hexagonal KAgTe (No. 194) by MVS => hole effective mass (harmonic mean over directions) 0.275 mₑ
monoclinic K4SnGeSe2Te2 (No. 6) by r2SCAN+rVV10+SOC => formation energy -0.91 eV/atom
TiSi3C4 (Amm2), +2.25% uniaxial strain along [010] by DD-r2SCANH => calculated electronic band gap 2.31 eV
LiVSe3 (Cm) by PBEsol+U (remark: doubtful) => average ε∞ 7.530, zero-frequency electronic refractive index (directional average) 2.744
TiMoSi2C4 (P3m1), at 4 GPa by DFT-PBEsol => wavenumber of the lowest-lying optical phonon at the Brillouin zone centre (negative if imaginary) 86.74 cm-1
tetragonal Al4BP5 (No. 119) by PET-MAD-S 1.6 (machine-learned potential) => C44 72.86 GPa, ν_VRH 0.235, empirically predicted hardness HV 8.799 GPa, vL (polycrystal) 8.316 km/s, transverse acoustic velocity vT in polycrystalline form 4.894 km/s, Debye temperature from elastic wave velocities 608.7 K
BeTe (P42/mnm) by MS1 => formation energy -0.40 eV/atom
monoclinic BaSn2O3 (No. 15) by AM05 => formation energy -1.82 eV/atom
TlRhF6 (R-3) by DFT-HSE06 => calculated electronic band gap 2.93 eV
Ni2In-type MnCoGe by HSE03 => density of states within about 0.2 eV of the Fermi energy 0.347 states/eV per atom, spin polarization near the Fermi level -21.26 %, largest atomic spin magnetic moment 3.971 μ_B [lab value: ordered moment 2.4 μB (hexagonal Ni2In-type, for Mn, NMR)]
trigonal Cd3Hg3S2Se4 (No. 164), lattice fixed to that of Cd3Sn3S2Se4 by DFT-r2SCAN (remark: without LO-TO splitting) => highest phonon wavenumber at q = 0 (without LO–TO splitting) 230 cm-1
triclinic Rb2LuGaBrCl5 (No. 1) by DFT-HSE06 => hole effective mass (harmonic mean over directions) 0.851 mₑ, Voigt–Reuss–Hill shear modulus 5.19 GPa, E_Hill 14.13 GPa, highest zone-center phonon frequency of the computed cell 262.6 cm-1, ν_VRH 0.361, vL (polycrystal) 2.661 km/s